Y2MoO3(SeO3)3 (P-1): calculated and measured properties

### Volume
| source | value | notes |
|---|---|---|
| expt. | 13.04 Å³/atom | 298 K, diffraction |
| r²SCAN | 13.17 Å³/atom | calculated |
| r2SCAN+rVV10 | 12.95 Å³/atom | calculated |